First-principles data

[PBEsol] Cs2AgRhCl6 [No. 164]: bulk modulus = 10 GPa
[vdW-DF3-opt2] ordered Mg0.2Zn0.8S0.2Se0.8 [No. 119], -1% [001] uniaxial strain: energy relative to the unstrained cell = 0.396 meV/atom, uniaxial stress, positive in tension = -0.428 GPa
[PBEsol] Zr2Co2Ag [No. 71], under biaxial strain of +0.75% in the (001) plane: density of states within about 0.2 eV of the Fermi level = 0.881 states/eV per atom, spin polarisation near the Fermi level = -5.45 %, largest spin moment on one atom = 0.267 μB, energy relative to the unstrained cell = 1.242 meV/atom, mean in-plane stress, positive in tension = 1.580 GPa
[HSE06] HP-bismuth oxide, under biaxial strain of +0.8% in the (0001) plane: calculated smallest direct gap = 2.745 eV, energy relative to the unstrained cell = 0.503 meV/atom, mean in-plane stress, positive in tension = 0.675 GPa; vs experiment: unstrained Bi2O3 (β, tetragonal, P-421c): band gap = 2.58 eV
[PBEsol] ordered InP0.25As0.75 [No. 115]: shear modulus (Hill average) = 27.05 GPa, Young's modulus (Hill average) = 70.24 GPa, elastic constant C11 = 99.82 GPa, elastic constant C12 = 28.56 GPa, elastic constant C13 = 46.17 GPa, elastic constant C33 = 81.26 GPa
[PBEsol] GePbSi3C4Sn [No. 1] (remark: doubtful): mean electronic relative permittivity = 12.58, long-wavelength refractive index (mean over directions) = 3.547
[PBEsol] ordered Cs1.5Rb0.5AuAs0.5P0.5 [No. 6], with the lattice vectors of Cs3KAu2AsP (remark: doubtful): static dielectric constant = 13.8
[SevenNet-l3i5 (machine-learned potential)] CoNi2CuAl4 [No. 47]: lowest optical phonon at the zone centre (negative if imaginary) = 85.08 cm⁻¹
[PBEsol] ordered W0.75Mo0.25Ge0.25Si1.75 [No. 99]: bulk modulus = 223 GPa
[HSE06] PbAg2S2 [No. 164]: calculated band gap = 1.09 eV
[PBEsol] scandium tantalate (ScTaO4) [No. 14]: bulk modulus = 208 GPa
[r2SCAN] ordered In0.8Al0.2Sb [No. 119]: volume = 34.0 Å³ per atom
[PBEsol] Hf2VSe4Te2 [No. 156]: density of states within about 0.2 eV of the Fermi level = 0.398 states/eV per atom, spin polarisation near the Fermi level = 58.75 %, largest spin moment on one atom = 1.772 μB
[WC] CaSnTi2O6 [Amm2]: formation energy = -2.89 eV per atom
[HISS] Pd2InF8 [No. 12], uniaxial strain ∥ [010]: +1%, transverse dimensions constant: calculated band gap = 0.00 eV
[HSE06] MgGa2S3Se [P1]: calculated band gap = 3.57 eV
[r2SCAN] WTa2V3C3 [No. 156]: volume = 12.1 Å³ per atom
[PBEsol] rock-salt TiN [Fm-3m], +1% biaxial strain in the (111) plane: density of states within about 0.2 eV of the Fermi level = 0.412 states/eV per atom, mean Fermi velocity = 7.125 10⁵ m/s, energy relative to the unstrained cell = 3.148 meV/atom, mean in-plane stress, positive in tension = 5.687 GPa
[PET-OMAD-S (machine-learned potential)] WVSiGe [Pmm2]: shear modulus (Hill average) = 75.13 GPa, Young's modulus (Hill average) = 199.2 GPa, Poisson's ratio (Hill average) = 0.326, longitudinal speed of sound in a polycrystal = 5.471 km/s, transverse speed of sound in a polycrystal = 2.780 km/s, elastic Debye temperature = 381.9 K
[r2SCAN] MgTiRhIn [No. 216]: lowest optical phonon at the zone centre (negative if imaginary) = 154.4 cm⁻¹, mean lattice thermal conductivity at 300 K = 4.845 W/(m K), mean lattice thermal conductivity at 300 K with a single isotope of each element = 4.871 W/(m K)
[TM] rock-salt cadmium sulfide [No. 225], under biaxial strain of +1% in the (111) plane: volume = 20.2 Å³ per atom; vs experiment: unstrained CdS (F-43m): volume = 24.81 Å³/atom (diffraction)
[HSE06] ordered Cd0.5Hg0.25Zn0.25Se [No. 82]: hole mass (harmonic mean over directions) = 0.229 m_e, energy of mixing from Hg3ZnSe4 and Cd3ZnSe4 in the I-42m structure = 0.784 meV/atom
[optPBE-vdW] barium digermanide (BaGe2) [No. 166]: formation energy = -0.47 eV per atom
[PBEsol] GaAl5N3As3 [No. 156]: volume = 15.9 Å³ per atom
[PBEsol] Ta5WCN5 [No. 156]: density of states within about 0.4 eV of the Fermi level = 0.221 states/eV per atom, shear modulus (Hill average) = 235.1 GPa, Young's modulus (Hill average) = 578.5 GPa, elastic constant C11 = 655.6 GPa, elastic constant C12 = 210.5 GPa, elastic constant C13 = 168.2 GPa
[r2SCAN+D3(BJ)-ATM] Ba2Sr2SSe3 [Pmmm]: static dielectric constant = 12.8
[PBEsol] LaCuO2 [P63/mmc], +1% biaxial strain in the (0001) plane: calculated band gap = 2.30 eV
[HSE06] Ti2Mo2C3 [No. 12], under biaxial strain of +2.25% in the (001) plane: density of states within about 0.2 eV of the Fermi level = 0.316 states/eV per atom, energy relative to the unstrained cell = 18.10 meV/atom, mean in-plane stress, positive in tension = 10.84 GPa
[LDA] Rb2KAu3Bi2 [No. 166]: hole mass (harmonic mean over directions) = 0.392 m_e
[PBEsol] ordered K0.5Rb0.5MgAs [No. 99]: elastic constant C13 = 15.27 GPa, elastic constant C33 = 35.62 GPa, elastic constant C44 = 12.62 GPa, Poisson's ratio (Hill average) = 0.227, longitudinal speed of sound in a polycrystal = 3.933 km/s, transverse speed of sound in a polycrystal = 2.337 km/s
[AM05] PdB [No. 129] (remark: doubtful: the k-mesh, or the interpolation on it, may be too coarse): density of states within about 0.2 eV of the Fermi level = 0.251 states/eV per atom, mean Fermi velocity = 4.647 10⁵ m/s
[HSE06] ordered PbHgS0.5Te1.5 [No. 160]: calculated smallest direct gap = 0.285 eV